Benchmark for SrNi10P6 (Pnma)

Volume
- experiment: 13.30 Å³/atom (diffraction)
- calculated, r2SCAN: 12.98 Å³/atom